Computed values

| Compound | Symmetry | System | Theory | Remark | Result | measured |
|---|---|---|---|---|---|---|
| Ca3Pd4P4 | Pmmm | - | r2SCAN | - | energy of formation -1.1 eV/atom | - |
| CaGa5 | P6/mmm | (11-20) surface | r2SCAN+rVV10 | - | work function 4.1 eV | - |
| Gd2C | R-3m | (0001) face | r2SCAN+rVV10 | - | work function 3.6 eV | - |
| In7IrSe20 | P1 | - | r2SCAN+rVV10 | - | bulk modulus 18 GPa | - |
| SnSrP | P4/nmm | - | r2SCAN+rVV10 | - | volume 28 Å³/atom | - |
| Mg3CdTe4 | P-43m | interstitial Ni | the study of a defect (r2SCAN+rVV10, against HSE06's band edges) | - | defect's formation energy in mid-gap, under the growth that favours it 1.78 eV; interstitial's formation energy in mid-gap, from its element 1.78 eV | - |
| MgCu2SiTe4 | I-42m | (001) face | r2SCAN | may be polar | surface energy 0.9 J/m2 | - |
| In9Ir4Nd11 | Cmmm | - | r2SCAN | - | energy of formation -0.7 eV/atom | - |
| ZnCd4Te5 | I-4m2 | - | r2SCAN+rVV10 | - | density 5.76 g/cm³; energy above competing phases 8 meV/atom; cohesive energy 2.46 eV/atom | - |
| PtFe5 | Cmmm | (331) face | r2SCAN | - | work function 4.3 eV | - |
| Li4Ni3Ti3O16Te2 | Cm | - | r2SCAN+U | - | largest atomic moment 1.67 μB; magnetisation 0.00 T; lead of parallel spins over the best other order -4 meV per magnetic atom | - |
| zinc-blende CdSe | F-43m | (110) face | HSE06, as a correction to r2SCAN+rVV10 | - | ionisation energy by HSE06 6.23 eV; electron affinity by HSE06 at the most stable face 4.65 eV | CdSe (wurtzite, P63mc): ionisation energy 6.62 eV ((110) face, photothreshold), electron affinity 4.95 eV (300 K) |
| GaZr4P | P4/mcc | (211) face | r2SCAN+rVV10 | - | surface energy 2.1 J/m2 | - |
| rutile HfO2 | - | - | HSE06 | - | volume 13 Å³/atom | HfO2 (P21/c): volume 11.53 Å³/atom (diffraction) |
| Bi2OS2 | P4/nmm | - | r2SCAN+D4 | - | shear modulus 30 GPa; Young's modulus 79 GPa | - |
| WScB3 | Cmcm | - | r2SCAN | - | volume 10 Å³/atom | - |